DFT results

GW (G0W0@PBEsol) predicts that TiSiO4 [F-43m] has a calculated VBM–CBM gap of 7.20 eV.
PBEsol gives trigonal TaSi₅C₆ [No. 156] a V/N of 11.0 A^3/atom.
r2SCAN gives a sheet of GaS a valence band maximum below the vacuum level of 6.51 eV.
MACE-MPA-0 (machine-learned potential) gives rock salt indium nitride [No. 225] (at the lattice parameters of HfN) a VRH shear modulus G of 135.3 GPa, an aggregate Young's modulus Y (VRH) of 353.6 GPa, a C11 of 496.4 GPa, a C12 of 209.1 GPa, a C44 of 129.9 GPa and a Poisson's ratio (Voigt–Reuss–Hill average) of 0.307.
PBE gives orthorhombic PbSc₂Se₄ [No. 62] an electron effective mass of 0.60 m_0.
r²SCAN+D3(BJ) gives monoclinic ZnSeCl [No. 11] (remark: doubtful) a density of states within about 0.2 eV of the Fermi energy of 0.131 states/eV per atom.
PET-MAD-S 1.6 (machine-learned potential) predicts that trigonal Nb₄TaZrN₆ [No. 156] (-1.5% biaxial strain parallel to (0001)) has a ΔE vs. the undeformed cell of 9.747 meV per atom and a half-trace of the in-plane stress tensor (compression negative) of -9.951 GPa.
PET-OMAD-S (machine-learned potential) gives monoclinic YScN₂ [No. 5] a bulk modulus B of 172 GPa.
PBEsol gives orthorhombic NiMnF₄ [No. 65] a V/N of 11.8 A^3/atom.
PBEsol predicts that trigonal W₂HfCN₂ [No. 156] (2 GPa) has a V/N of 12.7 A^3/atom.
PBE gives CdCo3O4 [Pm] (remark: not the ground state) a total magnetic moment per atom of 1.13 μB per atom.
PBEsol gives SnC3O8 [C2/m] (remark: doubtful: it includes the strain energy of another functional's geometry) a formation energy from the elements of 0.16 eV per atom.
r2SCAN predicts that orthorhombic Ti₂AlLiO₆ [No. 25] has a unit cell dimension a of 3.301 Å, a b-axis length of 8.499 Å, a density of 2.921 g/cm3 and an average nearest-neighbor distance of 1.795 Å.
When unstrained Fe0.333Co0.333Ni0.333 (alloy, Fm-3m) is measured, the saturation moment per atom is 1.702 μB (5 K, SQUID magnetometry). WC predicts that monoclinic NiCoFe [No. 10] ([001] axis strained uniaxially by +1.6%) has a total magnetic moment per atom of 1.64 μB per atom.
PBE predicts that monoclinic GaAlIn₃N₂Sb₃ [No. 8] has an avg. NN distance at the Sb site (4 neighbors) of 2.804 Å.
PET-OMat-S (machine-learned potential) predicts that Ti2CoCu [Pm] has a bulk modulus B of 141 GPa.
PBEsol predicts that Cu2MnSiTe4 [I-42m] (at 4 GPa) has a calculated VBM–CBM gap of 0.00 eV.
Measurements on Ga3In2N5 (alloy, P63mc) find a band gap of 2.05 eV (film, optical transmission). PBE gives Ga3In2N5 [R-3m] a calculated VBM–CBM gap of 0.34 eV.
PBEsol predicts that monoclinic Cu₄CdMgSi₂Se₈ [No. 6] (-1% biaxial strain parallel to (001)) has a V/N of 21.6 A^3/atom.
MACE-MPA-0 (machine-learned potential) gives tetragonal Re₂K₃OBr₁₀ [No. 139] ([001] axis strained uniaxially by -2%) a V/N of 33.2 A^3/atom.
PBEsol predicts that InAl5As6 [P3m1] (+2.4% shear strain between [1-100] and [11-20]) has an average nearest-neighbor distance of 2.467 Å, a shortest bond length from In to its first coordination sphere of 2.559 Å and a first-shell In bond distance (max.) of 2.626 Å.
PBEsol predicts that tetragonal platinum(II) sulfide (under +3.6% shear between [110] and [001]) (remark: without LO-TO splitting) has a top zone-centre optical mode of 474 cm-1.
HSE06@PBE gives rhombohedral ZnK₄P₂ [No. 166] (under +1.5% shear between [0001] and [11̄00]) a calculated VBM–CBM gap of 1.62 eV.
PW91 predicts that monoclinic NiCoFe₂B₄ [No. 6] (+2% biaxial strain parallel to (001)) has a density of states within about 0.2 eV of the Fermi energy of 0.556 states/eV per atom.